Calculated properties

With optB88-vdW, we obtain for ZnSn$_{3}$O$_{4}$ (P4mm) an atomic volume of 18 Å³/atom.
Calculations on Cd$_{3}$FeC$_{4}$O$_{12}$ (P$\bar{1}$) with PBE+U yield an atomic volume of 12 Å³/atom.
Calculations on TaNbP2 (Imm2) with GGA-PBE yield a lattice parameter a of 3.332 Å, a cell length b of 3.347 Å, a length of lattice vector c of 11.43 Å, a mass density of 8.750 g/cm3, a mean NN distance of 2.537 Å and a shortest Ta–neighbor distance in the first coordination shell of 2.538 Å.
With GGA-PBE, we obtain for IrCoAl$_{2}$ (P4/mmm) an atomic volume of 13 Å³/atom.
Calculations on tetragonal PbTiO3 (P4mm) (-1% biaxial strain in the (001) plane) with GGA-PBEsol yield a computed E$_{gap}$ of 1.7 eV.
Calculations on B20 MnSi (P2$_{1}$3) with GGA-PBE yield a lattice parameter a of 4.528 Å, a mass density of 5.938 g/cm3, a mean NN distance of 2.287 Å, a shortest Si–neighbor distance in the first coordination shell of 2.287 Å and a longest Si bond length in the first coordination shell of 2.800 Å. Measurements on MnSi (P213) find a = 4.56 Å and a density of 5.9 g/cm³ (cubic).
Calculations on Li$_{2}$MnF$_{6}$ (P$\bar{3}$1m) with CHGNet 0.3.0 (machine-learned potential) yield a relative energy E$_{rel}$ (reference: P$\bar{3}$m1 structure) of -9.30 meV per atom.
With PET-MAD-S 1.6+D3(BJ) (machine-learned potential), we obtain for Hf$_{2}$ZrSe$_{6}$ (P$\bar{3}$1m) a lowest ω$_{opt}$(Γ) (< 0 if imaginary) of 59.85 cm⁻¹.
Calculations on GaAlP$_{2}$ (R3m) with MACE-MPA-0 (machine-learned potential) yield an atomic volume of 21 Å³/atom.
With GGA-PBE, we obtain for γ-ZrH (P4$_{2}$/mmc) (at 12 GPa) (remark: without LO-TO splitting) a highest-frequency Γ mode without LO–TO splitting of 1455 cm⁻¹.
With GGA-PBEsol, we obtain for Ni4Si3Ge (Pm) (-3.6% biaxial strain in the (010) plane) a longest Ge bond length in the first coordination shell of 2.740 Å and a strain perpendicular to the (010) plane of 4.760 %.
Calculations on NbWSe$_{4}$ (Cmmm) with rSCAN (remark: doubtful: it includes the strain energy of another functional's geometry) yield a formation energy from the elements of -0.4 eV atom⁻¹.
With GGA-PBE, we obtain for In$_{2}$Ga$_{2}$Sb$_{3}$F$_{3}$ (R3) a computed E$_{gap}$ of 0.0 eV.
With GGA-PBEsol, we obtain for Au$_{6}$SnGe (Pmm2) (-0.8% biaxial strain in the (001) plane) (remark: doubtful) an energy relative to the unstrained structure of 0.656 meV per atom.
Calculations on β-K$_{2}$CO$_{3}$ with HSE06@PBE yield a computed E$_{gap}$ of 5.8 eV.
Calculations on TaSb$_{2}$PO$_{10}$ (Amm2) with GGA-PBEsol yield a formation energy from the elements of -1.8 eV atom⁻¹.
With EAM (force field), we obtain for Co$_{3}$Au$_{5}$ (P4mm) a lowest ω$_{opt}$(Γ) (< 0 if imaginary) of 40.69 cm⁻¹.
With PW91, we obtain for trigonal YLuAl2O6 (P-3m1) (under biaxial strain of -1.6% in the (0001) plane) a computed E$_{gap}$ of 3.6 eV.
Calculations on Ta2O5 (Cmmm) (+1% biaxial strain in the (100) plane) with r²SCAN yield a directionally averaged hole effective mass (harmonic mean) of 2.187 mₑ, an energy relative to the unstrained structure of 4.153 meV per atom and a mean in-plane stress (negative in compression) of 4.994 GPa.
Calculations on beta-GaTe with r²SCAN+rVV10 yield an atomic volume of 30 Å³/atom. Measurements on GaTe (C2/m) find a volume of 29.94 Å³/atom (diffraction).
With PET-OMAD-S (machine-learned potential), we obtain for Ge$_{9}$Si (R3m) (-1.2% biaxial strain in the (0001) plane) an atomic volume of 22 Å³/atom.
Calculations on MoC (P6$_{3}$/mmc) (at 10 GPa) with r²SCAN yield an atomic volume of 10 Å³/atom.
Calculations on hcp Lu with r²SCAN yield an atomic volume of 29 Å³/atom. Experimentally, it has a volume of 29.50 Å³/atom (diffraction).
With GGA-PBEsol, we obtain for La2PtO4 (I4/mmm) an atomic volume of 15 Å³/atom.
With GGA-PBE, we obtain for a nanosheet of MoSeTe (+2% biaxial strain in its plane) (remark: doubtful) a VBM depth below vacuum of 5.5 eV.
Calculations on Y$_{2}$Sc$_{2}$GaN$_{5}$ (R3m) with r²SCAN yield a computed E$_{g}$^dir of 1.528 eV.
Calculations on BaSr$_{2}$P$_{2}$O$_{8}$ (R$\bar{3}$m) with r²SCAN yield an electron effective mass of 0.43 mₑ.
Calculations on paraelectric LiNbO$_{3}$ (-1.5% biaxial strain in the (11-20) plane) with PBE0@PBE yield a computed E$_{g}$^dir of 5.252 eV. When unstrained LiNbO3 (R3c) is measured, the smallest direct gap is 3.8 eV (single crystal, optical absorption).
Calculations on NbCrAlC (P$\bar{6}$m2) with r²SCAN yield a computed E$_{gap}$ of 0.0 eV.
Calculations on C14 ScOs$_{2}$ (+0.5% uniaxial strain along [1-100]) with r²SCAN (remark: doubtful: the k-mesh, or the interpolation on it, may be too coarse) yield an energy relative to the unstrained structure of 0.300 meV per atom and an applied uniaxial stress (σ > 0 for tension) of 0.918 GPa.
Calculations on In$_{2}$GaSb$_{3}$ (P3m1) (-2% uniaxial strain along [0001]) with GGA-PBEsol yield a lattice parameter a of 4.540 Å, a length of lattice vector c of 10.86 Å, a mass density of 5.695 g/cm3, a mean NN distance of 2.725 Å, a shortest In–neighbor distance in the first coordination shell of 2.786 Å and a longest In bond length in the first coordination shell of 2.798 Å.
With GGA-PBE, we obtain for Ba-I a bulk modulus of 9 GPa. In experiments on Ba (Im-3m), the bulk modulus is 10.3 GPa (300 K).